DFT results

La₂PdNi₃As₄ (P4̄m2, no. 115), neutral Pd antisite on the Ni site (4-fold site), 30-atom simulation cell, with respect to the elemental phases by PBEsol => formation enthalpy -0.50 eV
La₃IrNi₂Zn₃(101̄0) slab (P6̄2m, no. 189), 6.2 Å thin film by r²SCAN => γ_surf 1.14 J m⁻²
CoPt₂Cu(110) slab (P4/mmm, no. 123), 7.6 Å thin film by PBEsol => γ_surf 2.40 J m⁻²
NaTl2CrCl6 (P-3m1) by PBEsol => conduction-band effective mass 1.55 m₀
rock-salt SnSe by MACE-MPA-0 (machine-learned potential) => cell volume per atom 27.6 Å^3/atom [measured: volume = 27.27 Å³/atom (diffraction)]
NpPd3 (Pm-3m) by LDA => N(E) within ~0.4 eV of E_F 2.083 states/eV per atom, largest atomic spin magnetic moment 3.161 Bohr magnetons [measured: ordered moment = 2 μB (cubic, for Np, sublattice magnetization, constant up to 45 K)]
Y₂S₂Se (Immm, no. 71) by HSE06 (remark: doubtful) => harmonic average of the effective mass of holes over crystal directions 0.672 m₀
BaB₂GeO₆ (R3̄, no. 148), B-site Al, 25% Al doping by r²SCAN+D3(BJ) => calculated largest energy gap near the Fermi level 3.993 eV, calculated gap between the highest occupied and lowest unoccupied levels 3.993 eV
In4P2AsSb (Cm), Ge substituting for As (site 2 of 2), 1 in 6 by HSE06 (remark: doubtful: it includes the strain energy of another functional's geometry) => substitution energy 1.24 eV
TiVN(112̄0) slab (P3m1, no. 156), 5.8 Å thin film by EV93 => work function 2.94 eV
YbFe₂Ge₂ (I4/mmm, no. 139) by r²SCAN => lattice parameter a 3.898 Å, lattice constant c 10.92 Å [measured: a = 3.924, c = 10.503 Å (CeAl2Ga2 type)]
La2NbIr4Ge3 (P-4m2), neutral Ge vacancy (4-fold site), 30-atom cell by r²SCAN => N(E) within ~0.4 eV of E_F 0.603 states/eV per atom
ScPdGa(001) slab (Pnma, no. 62), 15.0 Å thin film by HSE06 (remark: doubtful: it includes the strain energy of another functional's geometry) => γ_surf 1.90 J m⁻²
In₅Al₂Sb₇ (P1, no. 1), neutral missing In atom (site 3 of 5), 42-atom simulation cell by LDA (remark: doubtful: the moment doesn't fit the electron count, so bands are partly filled on this k-mesh) => calculated gap between the highest occupied and lowest unoccupied levels 0.000 eV
Sc4Au3Ge (R-3m), neutral Sc vacancy (14-fold site), 32-atom cell by HSE06 => N(E) within ~0.4 eV of E_F 0.445 states/eV per atom
Hf₃Pd₄Bi₂Sb₂ (Fmm2, no. 42) by r²SCAN => lattice parameter a 9.002 Å, unit-cell edge length b 9.003 Å, lattice constant c 12.68 Å